DFT results

Q: What does rVV10 give for chalcopyrite MgSiP2?
A: The formation energy per atom is -0.46 eV/atom.

Q: What does HSE06 give for Na2In2SiS6 in Cc?
A: The V/N is 25.6 Å³ per atom.
When Na2In2SiS6 (Cc) is measured, the volume is 24.43 Å³/atom (293 K, diffraction).

Q: What does r²SCAN+rVV10 give for spinel ZnCr2S4?
A: The Cr spin moment is 2.76 μ_B.

Task: estimate the r²SCAN0 result for 2H-MoSe2 in P63/mmc.
Answer: computed smallest direct band-gap energy Eg,dir 2.59 eV
Experimentally, it has a smallest direct gap of 1.54 eV (spectroscopic ellipsometry).

Task: estimate the HSEsol result for A15 Nb3Al in Pm-3n.
Answer: Nb spin moment 0.00 μ_B

Task: estimate the r²SCANh result for PbFCl-type LaOCl.
Answer: unit-cell parameter a 4.115 angstrom and c-axis length 6.937 angstrom
In the lab, LaOCl (P4/nmm) shows a = 4.107, c = 6.865 Å (powder X-ray diffraction).

Q: What does vdW-DF2 give for Ni2MnIn in Fm-3m?
A: The total magnetic moment per atom is 1.05 μB/atom.
In the lab, Ni2MnIn (Fm-3m) shows a saturation moment per atom of 1.085 μB (low-temperature magnetization).

Q: What does HSE06 give for ICl in P21/c (remark: it relaxed far from the starting structure)?
A: The computed smallest direct band-gap energy Eg,dir is 3.17 eV.

Q: What does RPBE give for CaTa2O6 in Pnma (remark: of the electrons alone, at long wavelengths)?
A: The refractive index is 2.20 and the birefringence Δn is 0.216.

Task: estimate the revTPSS result for hcp Ru in P63/mmc.
Answer: polycrystalline shear modulus G 220 GPa, Young's modulus (isotropic average) 545 GPa, ν_iso 0.240, c11 636 GPa, c12 206 GPa and c13 188 GPa
Experiment gives Ru (P63/mmc) a shear modulus of 172.6 GPa, a Young's modulus of 432 GPa (hcp), a Poisson's ratio of 0.25 (hcp), a C11 of 564 GPa (single crystal, 295 K, picosecond acoustics), a C12 of 187.8 GPa (hcp) and a C13 of 168 GPa (hexagonal, single crystal, 298 K).

Task: estimate the MACE-MPA-0 (a learned potential that was trained on PBE), at its own relaxed structure and not DFT's result for rock-salt VN.
Answer: formation energy per atom -0.98 eV/atom
Experimentally, VN (Fm-3m) has a formation enthalpy of -220 kJ/mol.

Q: What does r²SCANh give for beryllonite (NaBePO4)?
A: The computed smallest direct band-gap energy Eg,dir is 7.50 eV.

Task: estimate the rVV10 result for β-NiS.
Answer: V/N 14.3 Å³ per atom
Experimentally, it has a volume of 13.96 Å³/atom (diffraction).

Q: What does r2SCAN give for Gd2CuO4 in I4/mmm?
A: The binding energy per atom relative to free atoms is 6.20 eV/atom.

Task: estimate the r2SCAN result for ZnSc2S4 in Fd-3m.
Answer: unit-cell parameter a 10.497 angstrom
As measured, it has a = 10.483 Å (spinel).

Q: What does PBE give for Tl3VS4 in I-43m?
A: The V/N is 28.3 Å³ per atom.
Experiment gives it a volume of 26.41 Å³/atom (diffraction).